| Compound | Space group | Case | Method | Remark | Result | observed |
|---|---|---|---|---|---|---|
| Li2SrSnSe4 | I-42m | Mg substituting for Li, 1 in 8 | hybrid DFT (HSE06) | - | calculated largest spacing between adjacent energy levels near the Fermi level 2.440 eV; calculated E_gap (HOMO-LUMO) 0.000 eV | - |
| Sn3GeS3Se5 | Pm, monoclinic | - | r2SCAN+rVV10 | - | calculated largest spacing between adjacent energy levels near the Fermi level 0.613 eV; calculated E_gap (HOMO-LUMO) 0.613 eV | - |
| epsilon-indium(II) selenide | P-6m2, hexagonal | substitutional Ag impurity at the Se site (site 1 of 2), 1/16 substitution | hybrid DFT (HSE06) | doubtful | calculated largest spacing between adjacent energy levels near the Fermi level 0.784 eV; total magnetic moment per cell 0.500 μ_B; largest on-site spin moment 0.041 μ_B | undoped InSe (P-6m2): band gap 1.31 eV (4 K, near-band-edge photoluminescence peak) |
| RbLiCl2 | P4/nmm | - | hybrid DFT (HSE06) | - | calculated largest spacing between adjacent energy levels near the Fermi level 6.084 eV; calculated E_gap (HOMO-LUMO) 6.084 eV | - |